formula & symmetry & system & method & remark & result & measured \\
\hline
InScO3 & R3c & at 20 GPa & DFT (PBEsol) & - & a 5.294 Å; c-axis lattice parameter 13.68 Å; density ρ 6.232 g/cm^3; average distance from each atom to its closest neighbor 2.012 Å; shortest Sc–neighbor distance in the first coordination shell 1.999 Å; longest Sc–X distance (X = first-shell neighbor) 2.122 Å & - \\
GeSb2Te4 & - & isolated sheet, at the lattice parameters of SnSb2Te4 & DFT (PBEsol) & - & ionization potential (IP) 4.97 eV & - \\
Ga2AlAs3 & P3m1 & - & RPBE & - & bulk modulus K 59 GPa & - \\
Sr2RuSnO6 & I4/m & uniaxial [001] strain of +0.5% & DFT (PBEsol) & - & density of states N(E) averaged over approximately EF ± 0.2 eV 0.498 states/eV per atom; spin polarization near the Fermi level -99.66 %; largest on-site spin moment 1.056 μB; E_strain 0.278 meV per atom; σ (uniaxial, tension positive) 1.173 GPa & - \\
HgZnTe2 & P3m1 & -1.5% (0001) biaxial strain & DFT (PBE) & - & E_strain 3.610 meV per atom; average in-plane stress (σxx + σyy)/2 (tensile > 0) -1.145 GPa & - \\
CdZnSeTe & Pmm2 & - & PBE+D3 & - & calculated band gap Eg 0.69 eV & - \\
Ti2V2Mn2FeCo & P4mm & uniaxial [001] strain of +2% & DFT (PBEsol) & - & total magnetic moment per atom 0.08 μB/atom & - \\
GaAl2P2As & Imm2 & - & HSE06@PBE & - & calculated smallest valence-to-conduction band gap at the same k-point 2.250 eV & - \\
BiSbSe3 & - & isolated sheet & DFT-LDA & - & ionization potential (IP) 5.76 eV & - \\
HfNb2CN2 & P3m1 & - & DFT (PBE) & - & density of states N(E) averaged over approximately EF ± 0.2 eV 0.403 states/eV per atom & - \\
ZrGeO4 & P4/mmm & - & DFT (PBE) & without LO-TO splitting & highest optical phonon frequency at Γ 654 cm⁻¹ & ZrGeO4 (I41/a): highest zone-centre phonon 802 cm⁻¹ (powder, Raman spectroscopy) \\
In2Al4N5P & P3m1 & -0.5% (0001) biaxial strain & DFT (PBEsol) & - & a 3.335 Å; c-axis lattice parameter 16.64 Å; density ρ 4.541 g/cm^3; average distance from each atom to its closest neighbor 1.955 Å; shortest Al–neighbor distance in the first coordination shell 1.863 Å; longest Al–X distance (X = first-shell neighbor) 2.003 Å & - \\
MgSiO3 & Cm & +0.75% (100) biaxial strain & SevenNet-0 (machine-learned potential) & doubtful: it relaxed to a cell whose proportions differ from the given one's by over 8% & E_strain 0.781 meV per atom; average in-plane stress (σxx + σyy)/2 (tensile > 0) 1.553 GPa & - \\
Rb4MnNi3F12 & R-3m & - & PBE+U & - & largest on-site spin moment 4.660 μB & - \\
Cs2Sn2Cl3Br3 & P4mm & (110) biaxial strain, ε∥ = +1.6%, ε⊥ = 0 & DFT (PBEsol) & doubtful & E_strain 1.957 meV per atom & - \\
ErAs & Fm-3m & - & DFT (PBE) & - & formation enthalpy -1.30 eV per atom & formation enthalpy -75.6 kcal/mol, or -1.64 eV/atom (NaCl structure) \\